Fe2TiO4 in No. 74 by LAK => lattice parameter a 6.022 Å, b-axis length 5.955 Å, c lattice constant 8.741 Å
LaCu2 in No. 191 by optB88-vdW => atomic volume 20.8 Å³ per atom; vs experiment: volume = 20.81 Å³/atom (diffraction)
LaPO4 in No. 14 by rVV10 => lattice parameter a 6.580 Å, b-axis length 7.135 Å, c lattice constant 8.364 Å, unit-cell angle β 126.66 deg; vs experiment: a = 6.839, b = 7.075, c = 6.508 Å (monazite, P21/n setting, powder XRD, on the paper's own axes)
Na2SrGeS4 in R3c by optB88-vdW => formation energy from the elements -1.31 eV/atom
YVO4 in No. 141 by BEEF-vdW => atomic volume 13.8 Å³ per atom; vs experiment: volume = 13.28 Å³/atom (diffraction)
Na2Mg(CO3)2 in No. 148 by AM05, Reuss's bound, as under hydrostatic pressure => incompressibility 58 GPa; vs experiment: bulk modulus = 68.6 GPa (single crystal, synchrotron single-crystal XRD in a diamond-anvil cell)
LuNi2B2C in No. 139 by r2SCAN+D3 => effective isotropic shear modulus μ 85.7 GPa, Young's modulus of a randomly oriented polycrystal 226 GPa, aggregate Poisson's ratio 0.320, elastic modulus C11 312 GPa, elastic modulus C12 180 GPa, elastic modulus C13 139 GPa; vs experiment: C11 = 293.9 GPa (77 K, ultrasonic phase method), C12 = 163.4 GPa (77 K, ultrasonic phase method)
phenacite-type Ge3N4 by PBE+D3 => formation energy from the elements -0.10 eV/atom; vs experiment: Ge3N4 (phase not stated): formation enthalpy = -61.9 kJ/mol (298 K)
rhombohedral LaAlO3 in R-3c by vdW-DF3-opt2 => calculated minimum vertical gap between the valence and conduction bands 3.99 eV; vs experiment: band gap = 5.6 eV (perovskite)
rock-salt BaSe, using the r2SCAN-rVV10 relaxed structure by HSE06 hybrid DFT (remark: on the structure from r²SCAN+rVV10) => high-frequency relative permittivity 4.70; vs experiment: electronic permittivity = 4.97 (rock-salt)
perovskite KCoF3 in No. 221 by optB88-vdW (remark: in its own antiferromagnetic order) => net magnetic moment μ 0.00 μ_B/atom
GdCd4O(BO3)3 in No. 8 by DFT (PBE) => spin moment per Gd atom 6.78 μB
KBaB5O9 in No. 14 by rVV10 => lattice parameter a 6.731 Å, b-axis length 14.524 Å, c lattice constant 8.424 Å, unit-cell angle β 104.76 deg
α-Gd by B3LYP => elastic modulus C33 71.6 GPa, elastic modulus C44 24.7 GPa, elastic modulus C66 25.0 GPa; vs experiment: C33 = 71.91 GPa (hexagonal, single crystal, 298 K), C44 = 20.75 GPa (295 K, measured values compiled by Hearmon)
Eu in No. 229 by r2SCAN+D3 (remark: in its own antiferromagnetic order) => net magnetic moment μ 0.00 μ_B/atom
grossular garnet Ca3Al2Si3O12 by r2SCAN0 => incompressibility 180 GPa; vs experiment: bulk modulus = 167.8 GPa (grossular garnet, 298 K, adiabatic, near end-member composition, resonance)
sanmartinite (ZnWO4) by BLYP => formation energy from the elements -2.05 eV/atom; vs experiment: formation enthalpy = -1235 kJ/mol (298 K)
CoF2 in P42/mnm by r2SCANh => spin moment per Co atom 2.63 μB; vs experiment: ordered moment = 2.57 μB (for Co, at a low temperature)
L21 Co2FeSi by BLYP => lattice parameter a 5.708 Å; vs experiment: a = 5.64 Å (298 K)
alamosite (PbSiO3) by BEEF-vdW => lattice parameter a 11.422 Å, b-axis length 7.196 Å, c lattice constant 13.292 Å, unit-cell angle β 119.51 deg; vs experiment: a = 11.195, b = 7.037 Å (single crystal, single-crystal X-ray diffraction, on the paper's own axes)
zinc-blende InSb by HSEsol => effective isotropic shear modulus μ 25.5 GPa, Young's modulus of a randomly oriented polycrystal 65.1 GPa, aggregate Poisson's ratio 0.279, elastic modulus C11 71.4 GPa, elastic modulus C12 37.8 GPa, elastic modulus C13 37.8 GPa; vs experiment: shear modulus = 24.2 GPa (zincblende, isotropic polycrystal average), Young's modulus = 61.9 GPa (zincblende, isotropic polycrystal average), Poisson's ratio = 0.298 (isotropic average of measured elastic constants), C11 = 67.2 GPa (single crystal, 298 K, adiabatic), C12 = 36.7 GPa (single crystal, 298 K, adiabatic)
n = 2 Ruddlesden–Popper Sr3Ti2O7 by PBE+D3 => calculated energy gap 1.95 eV; vs experiment: band gap = 3.14 eV (powder, UV-visible diffuse reflectance)
Cs2W3O9(TeO3) in No. 173 by vdW-DF-cx => formation energy from the elements -2.11 eV/atom
Ag2PdO2 in Immm by PBE+D3 => atomic volume 13.6 Å³ per atom; vs experiment: volume = 13.56 Å³/atom (diffraction)
cubic ZnTe by AM05 => elastic modulus C33 68.7 GPa, elastic modulus C44 32.9 GPa, elastic modulus C66 32.9 GPa; vs experiment: C44 = 31.2 GPa (cubic)
BaMn2P2 in No. 139 by r2SCAN meta-GGA => cohesive energy E_coh 4.11 eV/atom
CsVO3 in Pbcm by DFT (PBE) (remark: it relaxed far from the starting structure) => formation energy from the elements -2.38 eV/atom
gray As in R-3m by HSE06+D3 => elastic modulus C33 68.3 GPa, elastic modulus C44 72.4 GPa, elastic modulus C66 65.8 GPa; vs experiment: C33 = 59.1 GPa (α-As), C44 = 22.6 GPa (α-As), C66 = 50 GPa (single crystal, ultrasonic pulse echo)
EuGa2Se4 in No. 70 by DFT (PBE) => lattice parameter a 12.923 Å, b-axis length 21.511 Å, c lattice constant 21.785 Å; vs experiment: a = 12.736, b = 21.336, c = 21.579 Å (diffraction, on the paper's own axes)
TlCuSe2 in No. 122 by rVV10 => lattice parameter a 6.001 Å, c lattice constant 12.075 Å; vs experiment: a = 5.844, c = 11.65 Å (chalcopyrite, 298 K, low-temperature form)
C1b MnPtSn by optB88-vdW => atomic volume 19.9 Å³ per atom; vs experiment: volume = 20.48 Å³/atom (diffraction)
ZrSiS in No. 129 by vdW-DF-cx => incompressibility 140 GPa; vs experiment: bulk modulus = 141 GPa (tetragonal PbFCl-type, high-pressure synchrotron XRD)